Calculated properties

compound & space group & system & functional & remark & result & experimental value \\
\hline
PtAsF & - & 2D sheet, uniaxial strain ε$_{yy}$ = +1.5%, y in-plane and ⊥ shortest lattice vector & DFT (LDA) & doubtful & ionisation energy 6.35 eV & - \\
rhombohedral Ru$_{5}$Mo$_{3}$ & R32 & - & PET-OMat-S (machine-learned potential) & - & compression modulus 264 GPa & - \\
orthorhombic SrTaNO$_{2}$ & Pmc2$_{1}$ & - & PET-MAD-S 1.6 (machine-learned potential) & - & Θ$_{D}$ (elastic) 461.0 K & - \\
MnFeTiO5 & Cm & - & PET-OMat-S (machine-learned potential) & - & compression modulus 149 GPa & - \\
trigonal W$_{4}$Se$_{7}$Te & P3m1 & (0001) plane strained biaxially by +2% & GFN1-xTB (tight binding) & - & calculated minimum direct energy gap 1.549 eV & - \\
monoclinic Rb$_{6}$ClBr$_{5}$ & C2/m & (100) plane strained biaxially by -0.5% & DFT-r2SCAN & - & calculated minimum direct energy gap 4.978 eV & - \\
hexagonal YAlN$_{2}$ & P$\bar{6}$m2 & - & DFT-PBEsol & - & C13 84.56 GPa; C33 298.1 GPa; C44 118.1 GPa; Voigt-Reuss-Hill Poisson ratio ν$_{VRH}$ 0.344 & - \\
hexagonal BaAgAs & P6$_{3}$/mmc & +0.75% [0001] uniaxial strain & TPSS & - & volume 27.9 A^3/atom & unstrained BaAgAs (P63/mmc): volume 27.32 Å³/atom (diffraction) \\
zinc-blende GaN & F-43m & +2.4% uniaxial strain along [001] & DFT-PBE & - & wavenumber of the lowest-lying optical phonon at the Brillouin zone centre (negative if imaginary) 503.9 cm^-1 & - \\
orthorhombic TiTa$_{2}$Al$_{9}$ & Fmmm & (001) plane strained biaxially by +1% & DFT-PBEsol & - & volume 15.9 A^3/atom & - \\
hexagonal Sn$_{3}$Sb$_{4}$ & P6$_{3}$/m & at 4.5 gigapascals & DFT-HSE06 & - & calculated VBM–CBM gap 0.00 eV & - \\
trigonal In$_{4}$SbAs$_{3}$ & P3m1 & (0001) plane strained biaxially by +0.8% & PBEsol0 & - & calculated minimum direct energy gap 0.696 eV & - \\
In5GaTe6 & - & sheet & DFT-r2SCAN & - & ionisation energy 5.60 eV & - \\
delta-vanadium mononitride & - & - & AM05 & - & compression modulus 338 GPa & VN (B1, Fm-3m): bulk modulus 268 GPa (film on MgO substrate) \\
trigonal BAl$_{5}$N$_{5}$P & P3m1 & ε = +2.4% along [0001], all other strain components zero & HSE06@PBE & - & calculated minimum direct energy gap 2.123 eV & - \\
rhombohedral Bi$_{2}$S$_{3}$ (bismuth trisulfide) & R$\bar{3}$m & - & PBE+D3(BJ) & - & calculated VBM–CBM gap 0.55 eV & Bi2S3 (Pnma): band gap 1.28 eV \\